Calculations on SrMgCu2Ga2 in P-3m1 with PET-OMAD-S (machine-learned potential) yield a lowest optical phonon at the zone centre (negative if imaginary) of 84.48 cm⁻¹.
With PET-OMat-S (machine-learned potential), we obtain for monoclinic Mg$_{3}$ZnSe$_{3}$Te in Pm (with the lattice vectors of Cd$_{3}$ZnSe$_{3}$Te) a lowest optical phonon at the zone centre (negative if imaginary) of 51.02 cm⁻¹.
Calculations on Pb2HgSn3Se6 in C2/m with PBEsol yield a lowest optical phonon at the zone centre (negative if imaginary) of 17.26 cm⁻¹.
Calculations on cubic YLi$_{4}$Ag in F-43m with r2SCAN yield a lowest optical phonon at the zone centre (negative if imaginary) of 71.72 cm⁻¹.
Calculations on ZnSiAs2 in Pna21 with r2SCAN yield a lowest optical phonon at the zone centre (negative if imaginary) of 64.58 cm⁻¹, a mean electronic relative permittivity of 10.66 and a long-wavelength refractive index (mean over directions) of 3.266. As measured, ZnSiAs2 (I-42d) has an electronic permittivity of 10.475 (along c) and a refractive index of 3.1 (experimental value quoted from a compilation).
Calculations on orthorhombic BaCu$_{3}$O$_{4}$ in Cmmm ((010) in-plane biaxial strain of +3%) with PBEsol yield a lowest optical phonon at the zone centre (negative if imaginary) of 89.85 cm⁻¹.
Calculations on trigonal ZrP$_{2}$O$_{6}$F$_{2}$ in P-3m1 (+3% biaxial strain in (0001), no Poisson relaxation) with HSE06+D3(BJ) yield a lowest optical phonon at the zone centre (negative if imaginary) of 79.12 cm⁻¹.
Calculations on tetragonal Ag$_{2}$Ru$_{5}$ in I4/mmm (with the lattice vectors of Ag$_{2}$Cu$_{5}$) with r2SCAN yield a lowest optical phonon at the zone centre (negative if imaginary) of 107.6 cm⁻¹.
With HISS, we obtain for tetragonal ZrNbAs in I4/mmm ((001) in-plane biaxial strain of +0.8%) a lowest optical phonon at the zone centre (negative if imaginary) of 117.5 cm⁻¹.
Calculations on Ca4LaB3O10 in Cm (at 10 GPa) with r2SCAN yield a lowest optical phonon at the zone centre (negative if imaginary) of 39.48 cm⁻¹, a mean electronic relative permittivity of 3.130 and a long-wavelength refractive index (mean over directions) of 1.769.
With HSE06, we obtain for trigonal Ba$_{3}$Al$_{2}$MoO$_{9}$ in P-3m1 (at 4 GPa) a lowest optical phonon at the zone centre (negative if imaginary) of 103.7 cm⁻¹.
With GFN1-xTB (tight binding), we obtain for InB3N4 in P-4m2 a lowest optical phonon at the zone centre (negative if imaginary) of 131.9 cm⁻¹.
With r2SCAN+D3(BJ)-ATM, we obtain for tetragonal Na$_{3}$TaSe$_{4}$ in I-42m a lowest optical phonon at the zone centre (negative if imaginary) of 30.62 cm⁻¹, a mean electronic relative permittivity of 3.641, a long-wavelength refractive index (mean over directions) of 1.908 and a birefringence (extraordinary less ordinary index) of -0.014.
With HISS, we obtain for trigonal ordered InP$_{0.5}$As$_{0.5}$ in P3m1 a lowest optical phonon at the zone centre (negative if imaginary) of 33.06 cm⁻¹.
With PET-OMat-S (machine-learned potential), we obtain for orthorhombic V$_{2}$TaSn in Cmcm ((001) in-plane biaxial strain of -0.75%) a lowest optical phonon at the zone centre (negative if imaginary) of 86.79 cm⁻¹.
With r2SCAN, we obtain for orthorhombic OsPt$_{5}$ in Cmmm a lowest optical phonon at the zone centre (negative if imaginary) of 93.32 cm⁻¹.
Calculations on tetragonal CaMo$_{2}$O$_{4}$ in I4$_{1}$/amd with HSE06 yield a lowest optical phonon at the zone centre (negative if imaginary) of -123.3 cm⁻¹.
Calculations on monoclinic CuAlTe$_{2}$ in Pm (at 0.5 GPa) with r2SCAN+D3(BJ) yield a lowest optical phonon at the zone centre (negative if imaginary) of 24.19 cm⁻¹.
With PBEsol, we obtain for CuBS2 in I-42d (+3% biaxial strain in the (110) plane) a lowest optical phonon at the zone centre (negative if imaginary) of 96.73 cm⁻¹, a mean electronic relative permittivity of 8.675 and a long-wavelength refractive index (mean over directions) of 2.945.
With HSE06, we obtain for Ti2WAl3 in R-3m a lowest optical phonon at the zone centre (negative if imaginary) of 96.29 cm⁻¹.
Calculations on monoclinic AuGeTe$_{4}$ in C2/m ((010) in-plane biaxial strain of +2.4%) with MACE-MPA-0 (machine-learned potential) yield a lowest optical phonon at the zone centre (negative if imaginary) of 41.54 cm⁻¹.
With MACE-MPA-0 (machine-learned potential), we obtain for hexagonal LiCuGa$_{2}$O$_{4}$ in P-6m2 a lowest optical phonon at the zone centre (negative if imaginary) of -196.2 cm⁻¹.
With N12, we obtain for CaS2 in Immm a lowest optical phonon at the zone centre (negative if imaginary) of 140.4 cm⁻¹, a mean electronic relative permittivity of 5.105 and a long-wavelength refractive index (mean over directions) of 2.260.
With r2SCAN+D3(BJ), we obtain for hexagonal LaFBr$_{2}$ in P6$_{3}$/mmc (+1.5% [11-20] uniaxial strain) a lowest optical phonon at the zone centre (negative if imaginary) of 17.25 cm⁻¹.